{"formula": "hexagonal ScHfSn", "sg": "P63/mmc, #194", "xc": "anisotropic Eliashberg theory in PBEsol", "superconducting temperature by anisotropic Eliashberg theory [K]": 3.6}
{"formula": "Pt", "sg": "Fm-3m", "xc": "anisotropic Eliashberg theory in PBEsol", "superconducting temperature by anisotropic Eliashberg theory [K]": 1.0, "experiment": "superconducting temperature 0.0019 K (only powdered Pt superconducts)"}
{"formula": "hexagonal HoCd2", "sg": "P6/mmm, #191", "xc": "anisotropic Eliashberg theory in PBEsol", "superconducting temperature by anisotropic Eliashberg theory [K]": 0.5}
{"formula": "orthorhombic ScPt2Si", "sg": "Pnma, #62", "xc": "anisotropic Eliashberg theory in PBEsol", "superconducting temperature by anisotropic Eliashberg theory [K]": 0.0}
{"formula": "La3PtSi2", "sg": "Pnma", "xc": "anisotropic Eliashberg theory in PBEsol", "superconducting temperature by anisotropic Eliashberg theory [K]": 0.4}
{"formula": "orthorhombic Sc4Se3S", "sg": "Cmmm, #65", "xc": "anisotropic Eliashberg theory in PBEsol", "superconducting temperature by anisotropic Eliashberg theory [K]": 1.0}
{"formula": "tetragonal CaMg4Ga2", "sg": "P42/mnm, #136", "xc": "anisotropic Eliashberg theory in PBEsol", "superconducting temperature by anisotropic Eliashberg theory [K]": 3.0}
{"formula": "Ti4N5", "sg": "I4/m", "xc": "anisotropic Eliashberg theory in PBEsol", "superconducting temperature by anisotropic Eliashberg theory [K]": 6.6}
{"formula": "rhombohedral Sc5SeS4", "sg": "R-3m, #166", "xc": "anisotropic Eliashberg theory in PBEsol", "superconducting temperature by anisotropic Eliashberg theory [K]": 5.6}
{"formula": "Fe2P-type Pd2Ge", "xc": "anisotropic Eliashberg theory in PBEsol", "superconducting temperature by anisotropic Eliashberg theory [K]": 0.0}
{"formula": "tetragonal LaCuSb2", "sg": "P4/nmm, #129", "xc": "anisotropic Eliashberg theory in PBEsol", "superconducting temperature by anisotropic Eliashberg theory [K]": 0.6, "experiment": "superconducting temperature 1 K (by resistivity, magnetisation and heat capacity, on a single crystal)"}
{"formula": "Hf3CSb", "sg": "Cmcm", "xc": "anisotropic Eliashberg theory in PBEsol", "superconducting temperature by anisotropic Eliashberg theory [K]": 0.0}